Compound  Symmetry  Method  Volume [Å³ per atom]  experiment
P₂VW  P3̄m1, trigonal  DFT-PBEsol  13.5  -
CdHg₂Te₃  I4̄m2, tetragonal  DFT-PBEsol  34.4  -
LiYPdGe  F-43m  BEEF-vdW  17.6  -
TiPtGa  P63/mmc  optB88-vdW  15.6  -
Al₃Au₅PdZr₃  Imm2, orthorhombic  N12  17.6  -
AsCuNi  P4/nmm, tetragonal  DFT-r2SCAN  13.3  -
PdNi2AgSn2  Cmmm  DFT-HSE06  17.9  -
GeS₂  Pna2₁, orthorhombic  PET-MAD-S 1.6 (machine-learned potential)  24.0  GeS2 (I-42d): volume = 22.88 Å³/atom (diffraction)
Br₃InRb  Imm2, orthorhombic  DFT-PBEsol  40.3  -
BaCuPdSi  R3m, rhombohedral  vdW-DF  23.6  -
Ag₂Se₄W  I4̄2m, tetragonal  rVV10  27.4  -
CaHgAsCl  R-3m  SCAN+rVV10  24.6  -